DFT results

Compound & Symmetry & System & Functional & Remark & Result & measured \\
\hline
Cr$_3$Pt$_4$ & #139 & - & LAK & doubtful: it includes the strain energy of another functional's geometry & formation energy 0.14 eV per atom & - \\
ZnS & #156 & - & r2SCANh+SOC & - & volume 19.6 Å³ per atom & ZnS (10-layer polytype, P63mc): volume 19.76 Å³/atom (diffraction) \\
Ti$_5$Pb$_3$ & #193 & lattice fixed to that of Ti$_5$Sn$_3$ & DFT (PBEsol) & - & density of states within about 0.4 eV of the Fermi level 0.988 states/eV per atom & - \\
In$_2$Ga$_2$NSb$_3$ & #99 & - & hybrid DFT (HSE06) & doubtful: the cells may differ in a second way, such as a distortion that only some of them made, so their differences needn't come from the stated change & density of states within about 0.2 eV of the Fermi level 0.362 states/eV per atom & - \\
GaAl$_3$P$_4$ & #25 & - & QSGW & - & calculated smallest direct gap 2.429 eV & - \\
Li$_4$Zn$_3$ & #166 & initial space group C2/m & PET-OMAD-S (machine-learned potential) & - & bulk modulus 39 GPa & - \\
Rh$_8$Li$_3$ZnGe$_4$ & #139 & - & DFT (PBEsol) & - & elastic constant C33 236.4 GPa; elastic constant C44 75.75 GPa; Poisson's ratio (Hill average) 0.286; longitudinal speed of sound in a polycrystal 5.288 km/s; transverse speed of sound in a polycrystal 2.894 km/s; elastic Debye temperature 409.4 K & - \\
C$_6$H$_{18}$Cl$_4$P$_2$Si & #14 & at 1 GPa & r2SCAN+D3(BJ) & doubtful & hole mass (harmonic mean over directions) 2.591 m_e & - \\
CsTlRuF6 & F-43m & - & TM & - & net magnetic moment 0.22 μB per atom & - \\
ZrSi$_4$C$_5$ & #160 & - & DFT (PBEsol) & - & mean electron effective mass 0.31 electron masses & - \\
Sr$_3$PbO$_4$ & #221 & - & MACE-MPA-0 (machine-learned potential) & - & longitudinal speed of sound in a polycrystal 4.910 km/s; transverse speed of sound in a polycrystal 2.783 km/s; elastic Debye temperature 352.8 K & - \\
Hf$_3$Zr$_3$CoBi$_2$ & #189 & - & DFT (r2SCAN) & - & volume 21.6 Å³ per atom & - \\